Calculated properties

## chalcopyrite CuGaSe₂
PBE results
volume: 23 Å³ per atom
observed: volume 21.76 Å³/atom (293 K, diffraction)

## Cs5P5Se12 in P-4
PBE results
energy of formation: -0.6 eV per atom

## B2 ZrCo in Pm-3m
PET-OMat (a learned potential that was trained on PBE), at its own relaxed structure and not DFT's results
energy of formation: -0.3 eV per atom
observed: formation enthalpy -71.6 kJ/mol (298 K, direct synthesis calorimetry)

## rhombohedral GaF₃, r2SCAN-optimized structure
QSGW with the vertex results
calculated band gap: 11.7 eV
observed: band gap 9.8 eV

## orthorhombic WTe₂
vdW-DF-cx results
lattice constant a: 3.477 Å
lattice constant b: 6.259 Å
lattice constant c: 13.997 Å
observed: a = 3.496, b = 6.282, c = 14.073 Å (orthorhombic Td, earlier experimental lattice parameter, on the paper's own axes)

## Pb₃(B₃O₇)(NO₃) in No. 62
PBEsol results
lattice constant a: 10.406 Å
lattice constant b: 8.072 Å
lattice constant c: 11.019 Å
observed: a = 10.348, b = 7.891, c = 11.212 Å (293 K, diffraction, on the paper's own axes)

## ZnMoO₄ in No. 2
r2SCAN+rVV10 results
static permittivity: 8
observed: static permittivity 8.67 (ceramic, microwave frequency)

## antigorite m = 17 (Mg₄₈Si₃₄O₈₅(OH)₆₂)
PBEsol results
remark: it relaxed far from the starting structure
volume: 10 Å³ per atom

## Dy₄GaSbS₉ in No. 41
r2SCAN0 results
remark: 4f levels left out
calculated band gap: 4.1 eV
observed: band gap 2.58 eV (orthorhombic)

## ZrPt in Cmcm
r2SCAN+rVV10 results
energy of formation: -1.2 eV per atom
observed: formation enthalpy -190 kJ/mol

## B1 CeN
OFR2 results
calculated band gap: 0.0 eV
observed: band gap 0 eV (a metal, no gap)

## SrBi₂O₆ in No. 162, r2SCAN-optimized structure
r2SCAN0 results
calculated least direct gap: 3.87 eV

## monticellite (CaMgSiO4) in Pnma
PBE0 results
energy of formation: -3.1 eV per atom
observed: formation enthalpy -540.6 kcal/mol (monticellite, 298 K)

## Li₂In₂SiSe₆ in No. 9, structure from r2SCAN with the rVV10 vdW correction
DD-r2SCANH with spin-orbit coupling results
calculated least direct gap: 2.91 eV
observed: band gap 2.54 eV (powder)

## rhombohedral Sb₂Te₃ in No. 166
RPBE results
remark: it relaxed far from the starting structure
static permittivity: 87
observed: static permittivity 168 (trigonal, in the basal plane)

## LaNi12B6 in Cmc21
LDA results
net moment: 0.0 μB per atom

## BiTeCl in P63mc
r2SCANh results
calculated band gap: 2.0 eV
observed: band gap 0.7 eV (polar hexagonal layered, optical spectroscopy)

## post-perovskite CaIrO₃
revPBE+D3 results
isotropic shear modulus: 77.2 GPa
isotropic Young's modulus: 201 GPa
isotropic Poisson's ratio: 0.299
elastic constant C11: 381 GPa
elastic constant C12: 95.1 GPa
elastic constant C13: 72.0 GPa

## RbSc(SeO3)2 in P63mc
revPBE results
lattice constant a: 5.714 Å
lattice constant c: 13.544 Å
observed: a = 5.593, c = 12.233 Å (298 K, diffraction)

## ScAlO₃ perovskite
revPBE results
energy of formation: -3.1 eV per atom

## pyrophanite (MnTiO₃) in No. 148
r2SCAN+rVV10 results
spin moment of Mn: 4.03 μB
observed: ordered moment 4.55 μB (for Mn, at 4.2 K, by neutron diffraction)

## K₂CrO₄ in No. 62
PBE results
lattice constant a: 7.767 Å
lattice constant b: 6.064 Å
lattice constant c: 10.562 Å
observed: a = 7.663, b = 5.922, c = 10.388 Å (diffraction, on the paper's own axes)

## CaF2 in Fm-3m
PBE+D3 results
lattice constant a: 5.469 Å
observed: a = 5.462 Å (X-ray powder diffraction standard)

## Ni₃Si in No. 221
PBEsol results
elastic constant C33: 349 GPa
elastic constant C44: 148 GPa
elastic constant C66: 148 GPa